Computed values

1. rhombohedral GeSb<sub>2</sub>Se<sub>2</sub>Te<sub>2</sub> (R-3m): GGA-PBE volume 27.9 Å³/atom
2. cubic indium phosphide (F-43m): GFN1-xTB (tight binding) volume 26.7 Å³/atom; vs lab value: volume = 25.27 Å³/atom (diffraction)
3. Sc3AlN4 (R-3m), -1% uniaxial strain along [11-20]: DFT-LDA volume 10.1 Å³/atom
4. trigonal W<sub>3</sub>TiS<sub>3</sub>Se<sub>5</sub> (P3m1): GFN1-xTB (tight binding) volume 18.0 Å³/atom
5. CoAg2Cu (Pmm2), at 9 GPa: GGA-PBEsol volume 13.2 Å³/atom
6. K3Na3Bi2 (P-6m2): GGA-PBEsol volume 37.5 Å³/atom
7. thortveitite-type magnesium pyroarsenate (C2/m), uniaxial strain ∥ [100]: +1%: r²SCAN volume 11.9 Å³/atom; vs lab value: unstrained Mg2As2O7 (C2/m): volume = 11.77 Å³/atom (diffraction)
8. orthorhombic intermetallic AuCu<sub>2</sub>Sn (Pmmn): GGA-PBE volume 16.4 Å³/atom